Task: estimate the MACE-MPA-0 (machine-learned potential) result for Sn3PdAu2 in P-3m1.
Answer: bulk elastic modulus 79 GPa

Task: estimate the PET-OMat-S (machine-learned potential) result for WGeSi in I4mm.
Answer: bulk elastic modulus 188 GPa

Q: What does SevenNet-l3i5 (machine-learned potential) give for CSi9 in I-4m2?
A: The bulk elastic modulus is 100 GPa.

Q: What does PET-OMat-S (machine-learned potential) give for Ni4GeSi3 in R3?
A: The bulk elastic modulus is 163 GPa.

Task: estimate the PET-MAD-S 1.6 (machine-learned potential) result for AuMgF3 in Pm-3m.
Answer: bulk elastic modulus 101 GPa

Task: estimate the Stillinger-Weber (force field) result for ZnHgS2 in P63mc.
Answer: bulk elastic modulus 87 GPa

Q: What does PBEsol+D3(BJ) give for AlInP2 in P3m1 (lattice parameters set to InAlAs2 values)?
A: The bulk elastic modulus is 48 GPa.

Task: estimate the MACE-MPA-0 (machine-learned potential) result for Zr2PbBaO6 in Cmmm.
Answer: bulk elastic modulus 148 GPa

Q: What does PBEsol give for Al2CuNi in P4/mmm?
A: The bulk elastic modulus is 152 GPa.

Measurements on GeMn2O4 (olivine, Pnma) find a bulk modulus of 123 GPa (powder, 300 K, high-pressure synchrotron x-ray diffraction).
Q: What does SevenNet-l3i5 (machine-learned potential) give for GeMn2O4 in Fd-3m (remark: not the ground state)?
A: The bulk elastic modulus is 159 GPa.

Q: What does MEAM (force field) give for NiFeMn in Fmm2?
A: The bulk elastic modulus is 161 GPa.

Q: What does PBEsol give for HgZn3STe3 in Pmm2?
A: The bulk elastic modulus is 52 GPa.

Task: estimate the MACE-MPA-0 (machine-learned potential) result for In4CdMgO8 in F-43m.
Answer: bulk elastic modulus 125 GPa

Task: estimate the WC result for Al2PAs in R3m.
Answer: bulk elastic modulus 77 GPa

Task: estimate the SevenNet-l3i5+D3(BJ) (machine-learned potential) result for ZrNa3F8 in Cmcm.
Answer: bulk elastic modulus 30 GPa

Task: estimate the MACE-MPA-0 (machine-learned potential) result for NbMoN2 in P-3m1.
Answer: bulk elastic modulus 384 GPa

In experiments on MgS (Fm-3m), the bulk modulus is 78.9 GPa (powder, high-pressure equation of state).
Q: What does PET-MAD-S 1.6+D3(BJ) (machine-learned potential) give for rock salt magnesium sulfide in Fm-3m?
A: The bulk elastic modulus is 85 GPa.

Task: estimate the MACE-MPA-0 (machine-learned potential) result for ReW3Ta2 in Cmm2.
Answer: bulk elastic modulus 320 GPa

Experimentally, Rh (Fm-3m) has a bulk modulus of 270.4 GPa (300 K).
Task: estimate the GFN1-xTB (tight binding) result for fcc rhodium.
Answer: bulk elastic modulus 194 GPa

Task: estimate the MACE-MPA-0 (machine-learned potential) result for Ti2AgLaO6 in P4/mmm.
Answer: bulk elastic modulus 193 GPa

Task: estimate the LDA result for TaNbBi2 in Imm2.
Answer: bulk elastic modulus 133 GPa

Q: What does PET-OMat-S (machine-learned potential) give for Ag2AlInTe4 in I-4?
A: The bulk elastic modulus is 39 GPa.

Task: estimate the r²SCAN result for In2AsSb in P-4m2.
Answer: bulk elastic modulus 50 GPa

Task: estimate the r²SCAN result for Si3Ge in P-4m2.
Answer: bulk elastic modulus 92 GPa

Task: estimate the PBE result for GaBAsSb in P3m1.
Answer: bulk elastic modulus 69 GPa

Q: What does PET-OMat-S (machine-learned potential) give for Al7P4As3 in R3m?
A: The bulk elastic modulus is 75 GPa.

Task: estimate the PET-MAD-S 1.6+D3(BJ) (machine-learned potential) result for Ca4CBr4 in I4/mmm.
Answer: bulk elastic modulus 47 GPa

Task: estimate the PET-MAD-S 1.6 (machine-learned potential) result for MoZrGeSi3 in Amm2.
Answer: bulk elastic modulus 144 GPa

Task: estimate the PET-OMat-S (machine-learned potential) result for Ni2CoRuSi8 in P4/mmm.
Answer: bulk elastic modulus 159 GPa

Task: estimate the PBE result for In2Sc3N5 in I4/mmm.
Answer: bulk elastic modulus 181 GPa

Q: What does SevenNet-l3i5 (machine-learned potential) give for HfTaC2 in P4/mmm (on the lattice of VTaC2)?
A: The bulk elastic modulus is 464 GPa.

Q: What does LDA+U give for Ga3La in Pm-3m?
A: The bulk elastic modulus is 73 GPa.